Calculated properties

BeZnPb2Sb2As2 (space group P1, No. 1) by optB86b-vdW -> calculated Eg 0.00 eV
CdSnO3 (space group P21/m, No. 11), [010] axis strained uniaxially by -0.75% by HSE06 hybrid DFT -> calculated Eg 2.44 eV [observed: unstrained CdSnO3 (perovskite): band gap = 3.0 eV]
Na4HClBr2 (space group P2/m) by r2SCAN meta-GGA -> calculated Eg 4.44 eV
MgBeGe2P4 (space group I-4, No. 82), under biaxial strain of -2.4% in the (001) plane by rSCAN -> calculated Eg 1.33 eV
AgScS2 (space group P3m1, No. 156), keeping the AgAlS2 lattice by DD-RSH-CAM -> calculated Eg 2.02 eV
cubic CdTe, under biaxial strain of +2% in the (110) plane by DD-RSH-CAM -> calculated Eg 1.51 eV [observed: unstrained CdTe (F-43m): band gap = 1.5 eV (bulk)]
In2Sb2S3Te3 (space group R-3m) by DFT-LDA -> calculated Eg 0.00 eV
ordered Mg0.25Zn0.75S (space group P3m1, No. 156) by DFT-LDA -> calculated Eg 2.28 eV [observed: Mg0.25Zn0.75S (alloy, P63mc): band gap = 3.95 eV (film, 300 K, optical transmission)]
In5Ga2P5As2 (space group R3m, No. 160), P = 1 GPa by HSE06 hybrid DFT -> calculated Eg 0.97 eV
Hg8S6SeTe (space group R3m) by DFT (PBEsol) -> calculated Eg 0.00 eV
MgZn2O3 (space group I-4m2, No. 119), (110) in-plane biaxial strain of -2.25%, no out-of-plane cell relaxation by BLYP -> calculated Eg 1.75 eV [observed: MgZn2O3 (alloy, P63mc): band gap = 3.99 eV (film, optical transmission)]
ordered Mo0.5W0.5C (space group P-1, No. 2) by r²SCAN-L -> calculated Eg 0.00 eV [observed: Mo0.5W0.5C (hexagonal, P-6m2): band gap = 0 eV (a metal, no gap)]
ordered Al0.25Ga0.75N (space group Amm2, No. 38) by r2SCAN meta-GGA -> calculated Eg 2.72 eV [observed: Al0.25Ga0.75N (alloy, P63mc): band gap = 3.95 eV (film, 106 nm, 300 K, spectroscopic ellipsometry)]
Ti2PtNiGe2 (space group P-4m2, No. 115) by N12-SX -> calculated Eg 0.62 eV
AcCuTeO6 (space group P312, No. 149), [11-20], [0001] shear strain component = +2.4% by PBEsol0 -> calculated Eg 3.19 eV
SbSBr (space group C2/m, No. 12) by HSE06+D3 -> calculated Eg 2.20 eV [observed: SbSBr (Pnma): band gap = 2.22 eV]